{"compound": "cobalt aluminum telluride CoAlTe3", "space_group": "R3m", "method": "r2SCAN+rVV10", "E_form [eV atom⁻¹]": -0.25}
{"compound": "lanthanum scandium hafnium nitride LaScHf2N4", "space_group": "R-3m", "method": "r2SCAN", "E_form [eV atom⁻¹]": -1.95}
{"compound": "2H-BaNiO3", "method": "r2SCAN+rVV10", "E_form [eV atom⁻¹]": -2.02}
{"compound": "holmium nickel arsenide HoNi4As2", "space_group": "P4_2/mnm", "method": "r2SCAN", "E_form [eV atom⁻¹]": -0.66}
{"compound": "lithium yttrium copper selenide LiY2CuSe4", "space_group": "P2_1/c", "method": "r2SCAN", "E_form [eV atom⁻¹]": -1.66}
{"compound": "actinium scandium nitride Ac2ScN3", "space_group": "C2/c", "method": "r2SCAN", "E_form [eV atom⁻¹]": -1.50}
{"compound": "nickel indium tin antimonide Ni21In14Sn5Sb2", "space_group": "P6/mmm", "method": "r2SCAN", "E_form [eV atom⁻¹]": -0.20}
{"compound": "GaOBr", "space_group": "Pca2_1", "method": "HSE06+D3", "E_form [eV atom⁻¹]": -1.52}
{"compound": "bismuth telluride Bi3Te4", "space_group": "R-3m", "method": "r2SCAN+rVV10", "E_form [eV atom⁻¹]": -0.19}
{"compound": "cesium beryllium arsenide CsBe4As3", "space_group": "R-3m", "method": "r2SCAN+rVV10", "E_form [eV atom⁻¹]": -0.29}
{"compound": "Li6VO5Cl", "space_group": "F-43m", "method": "r2SCAN", "E_form [eV atom⁻¹]": -2.32}
{"compound": "Ca24CuMg7O32", "space_group": "Fmmm", "method": "PBE0", "E_form [eV atom⁻¹]": -2.82}
{"compound": "barium scandium sulfide BaSc31S32", "space_group": "P4mm", "method": "r2SCAN", "E_form [eV atom⁻¹]": -2.08}
{"compound": "Zn2AlSbN4", "space_group": "Pc", "method": "r2SCAN+rVV10", "E_form [eV atom⁻¹]": -0.47}
{"compound": "B2 CoAl", "space_group": "Pm-3m", "system": "without spin polarization", "method": "r2SCAN", "E_form [eV atom⁻¹]": -0.53, "experiment": "CoAl (B2, Pm-3m): formation enthalpy = -108.4 kJ/mol"}
{"compound": "titanium tantalum oxide Ti18Ta2O41", "space_group": "C2", "method": "r2SCAN+U", "E_form [eV atom⁻¹]": -3.25}
{"compound": "barium titanium oxide BaTiO3", "space_group": "P6_3/mmc", "method": "r2SCAN", "E_form [eV atom⁻¹]": -3.38, "experiment": "BaTiO3 (P4mm): formation enthalpy = -1660 kJ/mol (298 K, Barin's thermochemical tables)"}
{"compound": "yttrium telluride Y2Te3", "space_group": "Fddd", "method": "r2SCAN", "E_form [eV atom⁻¹]": -1.70}
{"compound": "NaCr4Ru(CO)20(C2HNF2)3(CN)F2", "space_group": "P1", "method": "r2SCAN+rVV10", "E_form [eV atom⁻¹]": -0.73}
{"compound": "scandium gallium rhodium oxide ScGa2RhO6", "space_group": "P2_1/m", "method": "r2SCAN", "E_form [eV atom⁻¹]": -2.21}
{"compound": "intermetallic CaIn", "space_group": "I4/mmm", "method": "r2SCAN", "E_form [eV atom⁻¹]": -0.59}
{"compound": "lithium silver scandium oxide LiAgSc2O4", "space_group": "P-3m1", "method": "r2SCAN", "E_form [eV atom⁻¹]": -2.85}
{"compound": "orthorhombic-I ZrO2", "method": "r2SCAN", "E_form [eV atom⁻¹]": -3.73, "experiment": "ZrO2 (baddeleyite, P21/c): formation enthalpy = -258.2 kcal/mol"}
{"compound": "molybdenum oxide MoO3", "space_group": "I23", "method": "r2SCAN", "E_form [eV atom⁻¹]": -2.07, "experiment": "MoO3 (Pnma): formation enthalpy = -744.6 kJ/mol, or -1.929 eV/atom (298 K)"}